Ni4TiSi3 (space group Cmm2); OFR2; N(E) within ~0.2 eV of E_F: 0.385 states/eV per atom
NiSi (space group Pmmn), +3.38% shear strain between [001] and [010]; r2SCAN meta-GGA; N(E) within ~0.2 eV of E_F: 0.260 states/eV per atom; avg. Fermi velocity v_F: 6.112 10⁵ m/s; total energy per atom referenced to zero strain: 5.554 meV per atom; shear component of the stress tensor: 4.643 GPa
CrSi2 (space group P4/mmm); r2SCAN meta-GGA (remark: not the ground state); N(E) within ~0.2 eV of E_F: 0.252 states/eV per atom; avg. Fermi velocity v_F: 5.264 10⁵ m/s; DOS spin polarization near E_F: -65.25 %; Hill-averaged shear modulus G_H: 112.3 GPa; Young's modulus (Voigt–Reuss–Hill average): 273.6 GPa; elastic stiffness c11: 288.6 GPa [experiment: CrSi2 (P6222): shear modulus = 153.3 GPa (single crystal), Young's modulus = 354.6 GPa (single crystal)]
Ge1 Ni1 V6 (space group Pm-3); r2SCAN meta-GGA; N(E) within ~0.2 eV of E_F: 1.018 states/eV per atom; DOS spin polarization near E_F: 24.64 %; highest spin magnetic moment among all atomic sites: 0.395 μ_B
Al4 Ru5 Ti1 (space group P4/mmm), at 5 GPa; MS-PBEl; N(E) within ~0.2 eV of E_F: 0.713 states/eV per atom
Ag4 Al3 Cu1 (space group P2/m); HSE06 hybrid DFT; N(E) within ~0.2 eV of E_F: 0.217 states/eV per atom; Young's modulus (Voigt–Reuss–Hill average): 93.81 GPa
ZrIrAl (space group P-62m); DFT (PBEsol); N(E) within ~0.2 eV of E_F: 0.584 states/eV per atom
ordered Hf₀.₂₅Zr₀.₇₅Sb₀.₅P₀.₅ (space group P3m1), -1.5% biaxial strain in the (10-10) plane; DFT (PBEsol); N(E) within ~0.2 eV of E_F: 0.231 states/eV per atom; total energy per atom referenced to zero strain: 6.140 meV per atom; average in-plane normal stress (+ tensile, − compressive): -3.299 GPa
Ga1 Mo1 Pt1 (space group Cmmm), +2% uniaxial strain along [100]; MS-PBEl; N(E) within ~0.2 eV of E_F: 0.600 states/eV per atom
C2 Pb1 Sn1 Ti4 (space group P2/m); HSE06 hybrid DFT; N(E) within ~0.2 eV of E_F: 0.457 states/eV per atom
rock-salt InAs; WC; N(E) within ~0.2 eV of E_F: 0.581 states/eV per atom; avg. Fermi velocity v_F: 8.498 10⁵ m/s
Mn2 Ni1 Pd3 (space group C2/m), -2.4% uniaxial strain along [010], other dimensions held; DFT (PBEsol); N(E) within ~0.2 eV of E_F: 0.743 states/eV per atom; DOS spin polarization near E_F: -5.76 %; highest spin magnetic moment among all atomic sites: 3.667 μ_B; total energy per atom referenced to zero strain: 5.915 meV per atom; uniaxial stress σ (positive in tension): -5.675 GPa
C2 Hf1 Nb3 P2 (space group P3m1), on the lattice of TiNb3C2P2; vdW-DF3-opt1; N(E) within ~0.2 eV of E_F: 0.237 states/eV per atom
Co1 Ni6 Pd1 (space group P-6m2); optB88-vdW; N(E) within ~0.2 eV of E_F: 1.706 states/eV per atom; DOS spin polarization near E_F: -81.12 %; highest spin magnetic moment among all atomic sites: 1.758 μ_B
C3 Mo1 Ta1 Ti1 (space group P3m1), at 16 GPa; DFT (PBEsol); N(E) within ~0.2 eV of E_F: 0.368 states/eV per atom
Al3 Ca2 Mg1 Ni4 (space group P-4m2), +1.6% uniaxial strain along [001]; r2SCAN meta-GGA (remark: doubtful); N(E) within ~0.2 eV of E_F: 0.582 states/eV per atom
YMnRh2 (space group P4/mmm); DFT (PBEsol); N(E) within ~0.2 eV of E_F: 0.550 states/eV per atom; avg. Fermi velocity v_F: 3.887 10⁵ m/s; DOS spin polarization near E_F: 33.89 %; Hill-averaged shear modulus G_H: 54.82 GPa; Young's modulus (Voigt–Reuss–Hill average): 146.1 GPa; elastic stiffness c11: 215.8 GPa
In3 Rh2 Y3 Zn1 (space group P-62m); r2SCAN-L; N(E) within ~0.2 eV of E_F: 0.618 states/eV per atom
Cu1 O2 Te1 Tl5 (space group P4/mmm); r2SCAN+rVV10; N(E) within ~0.2 eV of E_F: 0.308 states/eV per atom
Ni3AgIn4 (space group Im-3m), +2.25% shear strain between [001] and [110]; WC; N(E) within ~0.2 eV of E_F: 0.375 states/eV per atom; total energy per atom referenced to zero strain: 1.225 meV per atom; shear component of the stress tensor: 1.169 GPa
In4 N1 P2 Sb1 (space group P3m1); DFT-LDA; N(E) within ~0.2 eV of E_F: 0.137 states/eV per atom
Ru5Ir2Ni (space group R-3m), on the lattice of Ru5Co2Ni; DFT (PBEsol); N(E) within ~0.2 eV of E_F: 1.294 states/eV per atom
S2 Se4 Ta1 Ti2 (space group Cm), -0.5% biaxial strain in the (001) plane; DFT-LDA; N(E) within ~0.2 eV of E_F: 0.455 states/eV per atom
O2 V1 (space group Fm-3m); DFT (PBEsol); N(E) within ~0.2 eV of E_F: 0.660 states/eV per atom; avg. Fermi velocity v_F: 1.449 10⁵ m/s; DOS spin polarization near E_F: 100 %; Hill-averaged shear modulus G_H: 114.7 GPa; Young's modulus (Voigt–Reuss–Hill average): 303.5 GPa; elastic stiffness c11: 600.5 GPa